First-principles data

LaPdGe2Si in I4mm, tetragonal, under biaxial strain of +1% in the (100) plane
functional: MS2
DOS near EF (about ±0.2 eV): 0.256 states/eV per atom

TiTaAl in P6_3/mmc, hexagonal
functional: SCAN+rVV10
DOS near EF (about ±0.2 eV): 0.385 states/eV per atom

LuScZnIn in I4/mmm, tetragonal
functional: SG4
DOS near EF (about ±0.2 eV): 0.699 states/eV per atom

Hf2GaC in P6_3/mmc, hexagonal
functional: LDA
DOS near EF (about ±0.2 eV): 0.290 states/eV per atom

NbMo2Ir in Ama2, orthorhombic
functional: r²SCAN
DOS near EF (about ±0.2 eV): 0.988 states/eV per atom

InSnBi in F-43m, on the lattice of AgSnBi
functional: OFR2
DOS near EF (about ±0.2 eV): 0.562 states/eV per atom
Fermi velocity averaged over the Fermi surface: 11.41 10⁵ m/s

Ti4N in Cmmm
functional: MS-PBEl
DOS near EF (about ±0.2 eV): 0.604 states/eV per atom

Nb2WAl3 in R-3m, rhombohedral
functional: GGA-PBEsol
DOS near EF (about ±0.2 eV): 0.631 states/eV per atom
G_Hill: 94.08 GPa
aggregate Young's modulus Y (VRH): 239.9 GPa
elastic constant C11: 288.6 GPa
elastic constant C12: 126.7 GPa
elastic constant C13: 113.2 GPa

NbMo2Pt in P4_2/mmc, tetragonal
functional: r²SCAN
DOS near EF (about ±0.2 eV): 1.094 states/eV per atom

W4C2SiGe in P-6m2
functional: rSCAN
DOS near EF (about ±0.2 eV): 0.466 states/eV per atom

CaZnAl in F-43m, cubic
functional: WC
DOS near EF (about ±0.2 eV): 0.966 states/eV per atom
Fermi velocity averaged over the Fermi surface: 3.213 10⁵ m/s

Mo2IrNi in I4/mmm, tetragonal
functional: optPBE-vdW
DOS near EF (about ±0.2 eV): 0.998 states/eV per atom
Fermi velocity averaged over the Fermi surface: 3.177 10⁵ m/s

Cu2Sb-type manganese aluminum germanide in P4/nmm, tetragonal
functional: GGA-PBEsol
DOS near EF (about ±0.2 eV): 0.570 states/eV per atom
spin polarization around the Fermi energy: -45.94 %
maximum spin magnetic moment on a single atom: 1.803 μ_B
measured: ordered moment 1.7 μB (Cu2Sb type, for Mn, M(I) site)

AgCuSn4 in P4/mmm, tetragonal
functional: LDA (VWN)
DOS near EF (about ±0.2 eV): 0.467 states/eV per atom

fcc platinum
functional: r²SCAN
DOS near EF (about ±0.2 eV): 1.746 states/eV per atom
Fermi velocity averaged over the Fermi surface: 4.385 10⁵ m/s
Drude ħω_p (rms average over x, y and z): 8.883 eV
product of resistivity and electron mean free path, averaged over directions: 3.588 10⁻¹⁶ Ω m²
measured: plasma energy 5.15 eV (Drude fit by eye to infrared optical constants)

Ti3MoCu2 in P4/mmm, tetragonal
functional: SG4
DOS near EF (about ±0.2 eV): 1.179 states/eV per atom

Ti3TaN in Pm-3m, cubic, at the lattice parameters of Hf3TaN
functional: MS0
DOS near EF (about ±0.2 eV): 0.641 states/eV per atom

MgScHf in P4/nmm, tetragonal
functional: r2SCAN-L
DOS near EF (about ±0.2 eV): 0.944 states/eV per atom

PtPdCu2 in Fm-3m
functional: r²SCAN
DOS near EF (about ±0.2 eV): 1.118 states/eV per atom
Fermi velocity averaged over the Fermi surface: 2.289 10⁵ m/s

SnSTe in P6_3mc, hexagonal
functional: r2SCAN+D3(BJ)
DOS near EF (about ±0.2 eV): 0.191 states/eV per atom

La4Al4SeS in C2/m, monoclinic
functional: SG4
DOS near EF (about ±0.2 eV): 0.386 states/eV per atom

FePtCoNi5 in P4/mmm, tetragonal
functional: HSE06
DOS near EF (about ±0.2 eV): 0.342 states/eV per atom
spin polarization around the Fermi energy: -55.08 %
maximum spin magnetic moment on a single atom: 3.452 μ_B

CaHg in Cmcm, on the lattice of CaZn
functional: HSE06
DOS near EF (about ±0.2 eV): 0.547 states/eV per atom
Fermi velocity averaged over the Fermi surface: 5.759 10⁵ m/s

Ti3WCu2 in P4/mmm
functional: HSE06
DOS near EF (about ±0.2 eV): 0.850 states/eV per atom